ordered Mg0.2Cd0.8Se [R3m, #160], biaxial ε∥ = -2.4%, (0001) plane by PET-OMAD-S (machine-learned potential) → lowest zone-center optical phonon frequency (negative if imaginary) 20.87 1/cm
Ca2CuBi [Immm, #71] by vdW-DF3-opt2 → mean atomic volume 25.8 Å³/atom
Sc2O3 [Pbcn] by r2SCAN meta-GGA → static dielectric constant 23.4; vs observed: Sc2O3 (Ia-3): static permittivity 14
PbHgSeTe [P-6m2, #187], lattice parameters set to SnHgSeTe values by r2SCAN+rVV10 (remark: without LO-TO splitting) → top zone-centre optical mode 163 1/cm